DFT results

formula  symmetry  system  functional  theoretical bandgap [eV]  experiment
zircon ScVO₄  -  pressurized to 6 GPa  hybrid DFT (HSE06)  4.3  ScVO4 (I41/amd) at ambient pressure: optical gap 3.49 eV (77 K, lowest band of the luminescence excitation spectrum)
HfPbO₄  I4̄m2  -  hybrid DFT (HSE06)  2.7  -
ordered Sc₀.₇₅Al₀.₂₅N  Pm3̄m  -2.25% strain along [001], no Poisson relaxation  B3LYP  1.8  -
ordered Ge₀.₇₅Si₀.₂₅  P4̄m2  uniaxially strained by +1.5% along [001]  r2SCAN-L  0.4  -
Ta₂NbN₃  Amm2  -  hybrid DFT (HSE06)  0.0  -
Ca2Zn3  P-3m1  -  HSEsol+SOC  0.0  -
HfNbSn  Fmm2  -  PBEsol+DMFT  0.0  -
CsLiHgS₂  I4̄m2  -  rSCAN  1.7  -
In3GaP2Sb2  Cm  at 1 GPa  rev-vdW-DF2  0.0  -
YRu₂P₂  Fmmm  -  DFT (PBEsol)  0.0  -
ordered Sn₀.₅Ge₂.₅N₄  F4̄3m  -  DFT (r2SCAN)  2.2  -
PdNi₂Ga  P4/mmm  -  TM  0.0  -
ZrAl3-type Pd3In  I4/mmm  -  MS2  0.0  -
Ti₃Cu₂  I4/mmm  pressurized to 2 GPa  HSE03  0.0  -
Sr4AgAu3Bi4  Cm  -  vdW-DF-cx  0.0  -
Al₂In₂AsSb₃  C2  -  hybrid DFT (HSE06)  1.1  -
TiZrTaSe₆  P3m1  -  optB88-vdW  0.0  -
Ca₂YSe₃  C2/m  -  HSEsol  0.0  -
Sn₃Ge₄C  P3m1  pressurized to 6 GPa  DFT (PBEsol)  0.0  -
NaSrP  P6̄2m  in the NaBaP lattice  HSE06@PBE  1.7  -
Ga3AlAs3Bi  R3m  -  DFT-LDA  0.0  -
weberite-type La₃TaO₇  -  uniaxially strained by -3% along [010]  hybrid DFT (HSE06)  4.9  unstrained La3TaO7 (orthorhombic weberite, Cmcm): band gap 4.6 eV
inverse Heusler Mn₂NiGa  F4̄3m  -  HSEsol  0.0  -
AgSbS₂  Pnma  -  hybrid DFT (HSE06)  2.0  AgSbS2 (phase not stated): band gap 1.72 eV
Hf₂Zr₂O  P3̄m1  -  HSE12s  0.0  -
Ga₂S₂Te  Cc  uniaxially strained by +1.5% along [100]  LMBJ  2.7  -
VSiW  I4mm  -  DFT (r2SCAN)  0.0  -
PdMgF₆  R3̄  in the PdZnF₆ lattice  mBJ  3.6  -
Sr₂GeO₄  P2₁/m  -  hybrid DFT (HSE06)  5.3  -
ScHf₃Ta₂  P6̄2m  -  DFT (PBEsol)  0.0  -
HfZr₂SSe₅  Cm  -  rVV10  0.4  -
K₂RbNbO₄  I4̄  -  HISS+SOC  5.7  -